Calculated properties

1. dreyerite (VBiO4): r2SCAN+D3 bulk modulus 129 GPa [experimental value: VBiO4 (C2/c): bulk modulus = 150 GPa]
2. B2 RhHf: HSE net magnetic moment 0.17 μB per atom
3. α-SrSiO3 (C2/c): revTPSS lattice constant a 12.420 Å, lattice constant b 7.193 Å, lattice constant c 10.912 Å, cell angle β 111.74 degrees [experimental value: a = 12.305, b = 7.129, c = 10.861 Å (single crystal, single-crystal diffraction, on the paper's own axes)]
4. SrN6 (Fddd): r²SCAN static dielectric constant 6.1 [experimental value: static permittivity = 8.3]
5. V3LiO8 (P2_1/m): HSE06+D3 (remark: without LO-TO splitting) highest zone-center phonon frequency 1125 cm⁻¹
6. cadmium thiogallate (Ga2CdS4): GGA-PBEsol formation energy -0.70 eV per atom
7. TlCr5Se8 (C2/m): GGA-PBE computed least direct gap 0.55 eV
8. Cu3KS2 (C2/m), geometry: r2SCAN: r2SCAN with spin-orbit coupling computed band gap 0.77 eV [experimental value: band gap = 1.46 eV (powder, UV-vis absorption)]